Zr6GaAl5 (#12); DFT-LDA; density of states within about 0.4 eV of the Fermi level: 0.700 states/eV per atom
ScB3N4 (#215); rSCAN; formation energy: -0.77 eV/atom
TiTaSi (Pnma); GGA-PBEsol; volume: 15.9 Å³/atom
KTaO3 (Pm-3m), +1% biaxial strain in the (001) plane; rSCAN; volume: 12.9 Å³/atom [experiment: unstrained KTaO3 (Pm-3m): volume = 12.69 Å³/atom (298 K, diffraction)]